## Pd5Ni (R32), (10-10)-oriented surface, 6.7 Å film
GAM results
work function: 4.52 eV

## Sb6STe8, neutral Te-site vacancy (VTe) (site 2 of 3) in a sheet, 30-atom cell
HSEsol results
theoretical widest gap near the Fermi level: 1.041 eV
theoretical gap between filled and empty levels: 1.041 eV

## Ba6PdAu2Ag (R3), neutral Au vacancy (next to 6 Ba and 1 Pd), 30-atom cell
vdW-DF-cx results
density of states within about 0.4 eV of the Fermi level: 0.596 states/eV per atom

## Sr2RuGa6 (P-3), substitutional In on the Ga site (InGa), 1 in 18
DFT (PBEsol) results
density of states within about 0.4 eV of the Fermi level: 0.446 states/eV per atom

## YPt2Pd3 (C2/m), substitutional Zn on the Pt site (ZnPt) (next to 6 Pd and 6 Pt), 1 in 12
DFT (PBEsol) results
density of states within about 0.4 eV of the Fermi level: 0.789 states/eV per atom

## matlockite-type BaFBr
DFT (r2SCAN) results
theoretical widest gap near the Fermi level: 5.406 eV
theoretical gap between filled and empty levels: 5.406 eV
measured: optical gap = 7.6 eV (excitation spectrum threshold)

## Al3NP2 (Imm2), substitutional C on the N site (CN), 1 in 9
r2SCAN+D3(BJ) results
theoretical widest gap near the Fermi level: 0.582 eV
theoretical gap between filled and empty levels: 0.000 eV

## Ba2STe (Pmmn)
PET-OMAD-S (machine-learned potential) results
volume: 36.8 Å³/atom

## α-USi2, (100)-oriented surface, 3.8 Å film
r2SCAN+SOC results
density of states within about 0.2 eV of the Fermi level: 2.683 states/eV per atom

## MgAg8Sn2 (C2/m), (001)-oriented surface, 12.7 Å film
hybrid DFT (HSE06) results
work function: 4.25 eV

## NaGaO2 (I-42d), (110)-oriented surface, 3.7 Å film
MS1 results
electron affinity: 2.03 eV

## CaGa2Al (Pnma), (001)-oriented surface, 11.2 Å film
DFT (r2SCAN) results
mean distance to the nearest neighbour: 2.682 Å
distance between the film's outermost nuclei: 9.375 Å
shortest distance between two atoms: 2.521 Å

## Mn2FeGe (P4/mmm), substitutional Ti on the Mn site (TiMn), 1 in 16
DFT (PBEsol) results
lattice constant a: 3.637 Å
lattice constant c: 3.557 Å
mean distance from the doped site to its 12 nearest neighbours: 2.592 Å
change in volume per atom: 1.156 %

## Rb2PdI6 (I4/m), (101)-oriented surface, 19.0 Å film
DFT (r2SCAN) results
surface energy: 0.09 J/m2

## NaAgF2 (C2/m), (100)-oriented surface, 10.9 Å film
hybrid DFT (HSE06) results
electron affinity: 3.18 eV

## cubic Laves phase PuAl2, neutral Pu-site vacancy (VPu), 24-atom cell, Pu-rich
MACE-MPA-0 (machine-learned potential) results
formation energy: 2.35 eV

## BaScAuTe3 (Cmcm), (110)-oriented surface, 4.2 Å film
BEEF-vdW results
remark: doubtful: it includes the strain energy of another functional's geometry
surface energy: 0.47 J/m2

## Fe4Pt5Pd (P4/mmm), substitutional Ni on the Fe site (NiFe) (site 2 of 2), 12.5% Ni
MS-B86bl results
density of states within about 0.4 eV of the Fermi level: 0.786 states/eV per atom
spin polarisation near the Fermi level: -31.12 %
net spin moment of the cell: 26.91 μB
largest spin moment on one atom: 3.352 μB

## ZnHg3S4 (P63mc)
DFT (r2SCAN) results
density: 6.789 g/cm³
mean distance to the nearest neighbour: 2.423 Å
lattice constant a: 8.174 Å
lattice constant c: 6.724 Å
mean distance from Zn to its 4 nearest neighbours: 2.345 Å
mean distance from Hg to its 4 nearest neighbours: 2.568 Å

## CdI2, neutral Cd-site vacancy (VCd) in a sheet, 36-atom cell
mBEEF results
net spin moment of the cell: 2 μB
largest spin moment on one atom: 0.157 μB

## Bi2WO6 (Aea2), substitutional Mo on the W site (MoW), 1 in 4
hybrid DFT (HSE06) results
lattice constant a: 5.511 Å
lattice constant b: 16.62 Å
lattice constant c: 5.563 Å
mean distance from the doped site to its 4 nearest neighbours: 1.795 Å
change in volume per atom: 0.288 %

## TiV5Pt2 (P-4m2)
hybrid DFT (HSE06) results
longitudinal speed of sound in a polycrystal: 6.219 km/s
transverse speed of sound in a polycrystal: 3.465 km/s
elastic Debye temperature: 478.4 K

## Sc2Te3 (Fddd), (100) surface, 6.1 Å film
HSEsol results
electron affinity: 4.17 eV

## La2ZnVO6 (R-3), (11-20)-oriented surface, 5.6 Å film
DFT (LDA) results
electron affinity: 3.29 eV

## AcTlSe2 (R-3m), (11-20)-oriented surface, 9.0 Å film
DFT (r2SCAN) results
surface energy: 0.58 J/m2

## La2Rh4AlGe3 (P-4m2), neutral Rh-site vacancy (VRh) (site 3 of 3), 30-atom cell, from the pure elements
optB86b-vdW results
remark: doubtful: it includes the strain energy of another functional's geometry
formation energy: 1.63 eV

## Ba5SrS5O (Cm)
hybrid DFT (HSE06) results
density: 4.332 g/cm³
mean distance to the nearest neighbour: 2.926 Å
lattice constant a: 7.692 Å
lattice constant b: 13.20 Å
lattice constant c: 7.644 Å
β of the conventional cell: 110.1 °

## Hf3ZnO (Cmcm), substitutional Ni on the Zn site (NiZn), 1 in 6
r2SCAN+rVV10 results
substitution energy: -0.40 eV

## Cu4GaGe (C2/m), neutral Ga on the Cu site (GaCu) (next to 7 Cu, 4 Ga and 1 Ge), 24-atom cell, from the pure elements
MACE-MPA-0 (machine-learned potential) results
formation energy: 0.34 eV

## Pb8S5Se3 (Pmm2), neutral H interstitial (H_i), 32-atom cell
hybrid DFT (HSE06) results
theoretical widest gap near the Fermi level: 0.697 eV
theoretical gap between filled and empty levels: 0.000 eV

## Al (I4/mmm), (110) surface, 10.0 Å film
DFT (PBEsol) results
distance between the film's outermost nuclei: 8.160 Å

## Hg2GeTe4 (I-4), substitutional Cd on the Hg site (CdHg) (site 1 of 2), 1 in 10
DD-RSH-CAM results
theoretical widest gap near the Fermi level: 0.901 eV
theoretical gap between filled and empty levels: 0.901 eV
measured: undoped Hg2GeTe4 (I-4): band gap = 0.4 eV (polycrystal, Goldsmid-Sharp estimate from the measured Seebeck maximum)